As measured, ZrO2 (monoclinic, P21/c) has a formation enthalpy of -1101 kJ/mol. According to DFT-r2SCAN, cotunnite-type zirconium oxide (No. 62) has a formation energy of -3.66 eV atom⁻¹.
At the PET-OMat-S (machine-learned potential) level, the neutral Ga(P) defect (site 2 of 2) in ordered GaP0.75As0.25 (No. 115) (32-atom simulation cell, with respect to the elemental phases) shows a formation enthalpy of 2.32 eV.
At the DFT-PBE level, the Sn(Ge) defect (site 2 of 9) in ordered Si0.75Ge2.25N4 (No. 1) (on 1 of 9 sublattice sites) (remark: doubtful) shows a substitutional energy of 1.33 eV.
According to DFT-PBE, a (110) slab of GeLaPt (No. 109) (7.6 Å thick) has a surface energy γ of 0.97 J m⁻².
At the DFT-PBEsol level, ordered Sc0.6Al0.4N (No. 71) shows an a-axis length of 3.042 angstrom, a b-axis lattice constant of 4.377 angstrom, a length of lattice vector c of 15.20 angstrom, a density of 4.246 g/cm3, a ⟨d_NN⟩ of 2.119 angstrom and a minimum interatomic distance of 2.081 angstrom.
At the DFT-PBEsol level, a (100) slab of scandium orthoaluminate (ScAlO3) (No. 12) (18.5 Å thick) shows an EA of 2.27 eV.
According to RPBE+D3, the (110) surface of AlSb (F-43m) (13.1 Å film) (remark: doubtful: it includes the strain energy of another functional's geometry) has a surface energy γ of 0.69 J m⁻².
As measured, Bi2O6Sr (P-31m) has a volume of 15.77 Å³/atom (diffraction). At the SevenNet-l3i5 (machine-learned potential) level, Bi2O6Sr (No. 162) shows a volume per atom of 16.7 Å^3/atom.
According to DFT-PBEsol, the Si(Mg) defect in hcp magnesium metal (No. 194) (with 2.78% silicon) has a DOS within ~0.4 eV of E_F of 0.388 states/eV per atom.
According to DFT-PBE, Al4N6ScY (No. 8) has a volume per atom of 10.2 Å^3/atom.
At the LDA+U level, GeTiO3 (R-3) shows a computed minimum direct energy gap of 1.807 eV.
At the PBE+D3(BJ) level, a (0001) slab of trilithium bismuthide (Li3Bi) (No. 194) (17.0 Å thick) shows an EA of 2.10 eV.
At the DFT-PBE level, a (100) slab of low cristobalite (silicon dioxide) (7.6 Å thick) shows a ⟨d_NN⟩ of 1.628 angstrom, a film thickness t from the outermost nuclear positions of 4.601 angstrom and a minimum interatomic distance of 1.622 angstrom.
According to DFT (LDA), a (001) slab of tetragonal γ-lithium metaaluminate (4.7 Å thick) has a computed minimum direct energy gap of 3.495 eV.
At the DFT-r2SCAN level, NbPt2 (No. 71) (remark: doubtful: it includes the strain energy of another functional's geometry) shows a formation energy of -0.75 eV atom⁻¹.
At the r2SCAN+rVV10 level, LiPtSc2 (No. 225) shows a DOS within ~0.2 eV of E_F of 0.744 states/eV per atom and a mean Fermi speed of 2.268 10⁵ m/s.